At the MACE-MPA-0 (machine-learned potential) level, the (111) beta-MgPd₃ surface (9.0 Å film) shows a surface energy σ of 1.2 J m⁻².

According to PET-MAD-S 1.6 (machine-learned potential), CuY₂Zn (Fm-3m) has a mixing energy relative to YZn and YCu in the Pm-3m structure of -7.655 meV per atom.

According to GGA-PBE, the point defect F_O (next to 2 Ti) in BaO₃Ti (Amm2) (1 in 18) has a substitution energy of -0.3 eV.

At the PET-OMAD-S (machine-learned potential) level, the point defect v_W⁰ in NbTe₄W (P-6m2) (24-atom cell, from the pure elements) (remark: doubtful: it includes the strain energy of another functional's geometry) shows a ΔEf of 2.2 eV.

At the DFT-LDA level, the (11-20) ilmenite-type GeMgO₃ surface (R-3) (7.4 Å film) shows a calculated band-gap energy of 2.5 eV. Experiment gives bulk GeMgO3 (Pbca) an optical gap of 5.68 eV (polycrystal, 295 K, diffuse reflectance).

According to RPBE+D3, the (110) surface of CdO (F-43m) (5.5 Å film) has an ionization potential of 5.4 eV.

At the MACE-MPA-0 (machine-learned potential) level, the point defect Nᵢ⁰ in fcc Ir (Fm-3m) (27-atom cell, from the pure elements) shows a ΔEf of 3.2 eV.

According to PBE0, beta-N₄Si₃ (P6₃/m) has a calculated largest eigenvalue gap in the neighborhood of the Fermi level of 6.485 eV and a calculated electronic gap between occupied and empty levels of 6.485 eV. Experiment gives N4Si3 (amorphous) a band gap of 5.0 eV (approximate value).

According to GGA-PBE, the (110) Hf₂NiRu surface (P4/mmm) (9.1 Å film) has a D(E) averaged from about 0.2 eV below to about 0.2 eV above EF of 0.827 states/eV per atom.

At the HSE03 level, spinel N₄Sn₃ (Fd-3m) shows a calculated largest eigenvalue gap in the neighborhood of the Fermi level of 1.119 eV and a calculated electronic gap between occupied and empty levels of 1.119 eV. Measurements on it find a band gap of 1.6 eV (γ, spinel, direct, approximate).

According to GGA-PBEsol, Cd₃HgTe₅Zn (Cm) has a unit-cell edge length a of 15.00 Å, a b-axis length of 4.528 Å and a c-axis length of 11.10 Å.

According to PET-OMAD-S (machine-learned potential), the point defect Hf_Zr in Si₄TiZr (F222) (1 in 6) has a substitution energy of 0.1 eV.

According to MACE-MPA-0 (machine-learned potential), the (100) Cd₃SeTe₂ surface (I-4m2) (9.0 Å film) has a surface energy σ of 0.2 J m⁻².

At the GGA-PBEsol level, the point defect v_Ca⁰ in fluorite CaF₂ (24-atom cell, F-rich) (remark: doubtful: it includes the strain energy of another functional's geometry) shows a ΔEf of 2.2 eV.

According to HSE, zinc-blende AlAs (F-43m) has a calculated Eg^dir of 2.627 eV. In the lab, it shows a smallest direct gap of 2.9 eV (zinc blende, photoresponse of surface barrier contact).

According to PBEsol+D3(BJ), InS (P6₃/mmc) (remark: doubtful: it includes the strain energy of another functional's geometry) has a formation energy per atom of -0.6 eV per atom. Measurements on InS (Pnnm) find a formation enthalpy of -138.1 kJ/mol (298.15 K).

At the DFT-LDA level, the point defect Ge_In (site 3 of 3) in As₅Ga₂In₃ (Cm) (1 in 9) (remark: doubtful: it includes the strain energy of another functional's geometry) shows a substitution energy of 0.7 eV.

According to GFN1-xTB (tight binding), Mo₃NbS₆Se₆W₂ (P-62m) has a D(E) averaged from about 0.4 eV below to about 0.4 eV above EF of 0.294 states/eV per atom, a polycrystalline shear modulus in the Voigt-Reuss-Hill approximation of 24.06 GPa, a VRH Young's modulus of 61.99 GPa, a maximum phonon frequency at Γ (simulation cell) of 397.3 cm^-1 and a mixing energy relative to WMoS₂Se₂ and NbMoS₂Se₂ in the P-6m2 structure of 0.607 meV per atom.

According to optB88-vdW, TaTe₄W (P-6m2) (remark: doubtful: the average over energy may be far from the value at the Fermi level itself, and can even change the other way) has a D(E) averaged from about 0.4 eV below to about 0.4 eV above EF of 0.435 states/eV per atom.

According to GGA-PBEsol, the (100) NaSbZn surface (P4/nmm) (11.0 Å film) has a surface energy σ of 0.4 J m⁻².

At the r²SCAN level, the (010) As₃Ga₂In surface (Imm2) (12.5 Å film) shows an average nearest-neighbor distance of 2.471 Å, a slab thickness d between the centres of the outermost atoms of 10.97 Å and a shortest interatomic distance of 2.426 Å.

At the HSE06@PBE level, an ultrathin sheet of Hf₂Se₆Zr shows a calculated band-gap energy of 1.2 eV.

At the SevenNet-0 (machine-learned potential) level, GeNi₂Si (Pmn2₁) shows a polycrystalline shear modulus in the Voigt-Reuss-Hill approximation of 31.18 GPa and a VRH Young's modulus of 87.42 GPa.

At the GGA-PBE level, the (110) N₂ScY surface (P4/mmm) (4.7 Å film) shows an average nearest-neighbor distance of 2.195 Å, a slab thickness d between the centres of the outermost atoms of 2.442 Å and a shortest interatomic distance of 2.058 Å.

At the r²SCAN level, the (11-20) InN₂Sc surface (P3m1) (8.9 Å film) shows an average nearest-neighbor distance of 2.074 Å, a slab thickness d between the centres of the outermost atoms of 7.122 Å and a shortest interatomic distance of 2.003 Å.

According to r²SCAN+D3(BJ), InGa3Se4 (Cm) has a directionally averaged hole effective mass (harmonic mean) of 0.283 m_e.

At the GGA-PBE level, Ga substituting for In (next to 1 As and 3 P) in In6P5As (C222) (1 in 12) shows a substitution energy of -0.2 eV.

According to PET-OMat-S (machine-learned potential), a neutral Bi-on-Sb antisite in Li6SbBi (R-3m) (under -0.5% of biaxial strain in the (0001) plane ({111} on the underlying cubic axes), 32-atom cell, from the pure elements) has a ΔEf of 0.5 eV.

According to GGA-PBEsol, the (010) surface of GaAl2Sb3 (Imm2) (6.5 Å film) has a WF of 4.8 eV.

At the PBE+D3(BJ) level, an ultrathin sheet of ReSe₄W (Cm) (1 layer) shows an average nearest-neighbor distance of 2.520 Å, a thickness between the outermost atoms of 3.638 Å, a unit-cell edge length a of 3.204 Å and a b-axis length of 5.732 Å.

At the GGA-PBEsol level, C₆Ti₅V (C2/m) shows a D(E) averaged from about 0.4 eV below to about 0.4 eV above EF of 0.248 states/eV per atom, a polycrystalline shear modulus in the Voigt-Reuss-Hill approximation of 200.8 GPa, a VRH Young's modulus of 485.0 GPa, a Poisson's ratio (Hill) of 0.207, a polycrystalline longitudinal sound velocity of 10.25 km/s and an aggregate shear-wave velocity VS of 6.227 km/s.

According to HSE06@PBE, the (110) S₂Sn surface (I-42d) (9.7 Å film) has a conduction band minimum below the vacuum level of 4.6 eV. In the lab, S2Sn (P-3m1) shows an electron affinity of 4.2 eV.